Computed values

ordered Mg<sub>0.5</sub>Cd<sub>0.5</sub>Se (No. 115); AFQMC on cohesion (with the RPA's size correction); AFQMC atomization energy per atom: 3.085 eV/atom; relative correlation contribution to the cohesive energy: 33 %
FeCo4Ni4 (P-3m1); r2SCAN; energy difference ΔE = E(AFM) − E(FM) with both states in the same structure: 17.6 meV per magnetic atom; change in E<sub>AFM</sub> − E<sub>FM</sub> per 1% volume expansion: -0.30 meV per magnetic atom; relative volume excess of the ferromagnetic state over the antiparallel spin state: -0.21 %; ferromagnetic moment size normalised to that in the antiparallel configuration: 1.02
Ti<sub>5</sub>Ge<sub>4</sub> (No. 62); r2SCAN; E<sub>f</sub>: -0.74 eV/atom
Mn<sub>2</sub>O(BO<sub>3</sub>) (No. 14); r2SCAN+U; compression modulus: 139 GPa
Mg<sub>2</sub>AgIn<sub>8</sub> (113) surface (No. 123); r2SCAN; E<sub>vac</sub> − E<sub>F</sub>: 3.95 eV
Ca<sub>2</sub>C<sub>3</sub> (No. 12); r2SCAN+rVV10; compression modulus: 88 GPa [experimental value: bulk modulus = 84 GPa (monoclinic C2/m, synchrotron powder XRD on decompression)]
Li<sub>2</sub>Mg<sub>3</sub>Si<sub>2</sub> (No. 160); r2SCAN; modulus of rigidity (G): 44 GPa; tensile modulus: 103 GPa
ErMn2Ge2 (I4/mmm); r2SCAN; density: 7.91 g/cm3; energy relative to competing phases: -39 meV atom⁻¹; N(E<sub>F</sub>): 0.51 per eV per atom
V<sub>6</sub>O<sub>5</sub>F<sub>19</sub> (No. 8); r2SCAN+U+rVV10; density: 3.48 g/cm3
LaHfRh (No. 129); r2SCAN; density: 9.58 g/cm3; energy relative to competing phases: -6 meV atom⁻¹; atomisation energy per atom: 5.89 eV/atom; N(E<sub>F</sub>): 0.99 per eV per atom
Mg2RhCu3 (R-3m), (20-25) surface; r2SCAN; E<sub>vac</sub> − E<sub>F</sub>: 3.88 eV
Fe<sub>2</sub>Pt (No. 141), transition: Curie; r2SCAN linear response; Curie temperature T<sub>C</sub> in the mean-field approximation (linear-response method): 1451 K; Weiss temperature from linear-response exchange parameters: 1429 K; magnon bandwidth from linear-response theory: 394 meV; spin wave stiffness coefficient calculated by the linear-response method: 371 meV Å²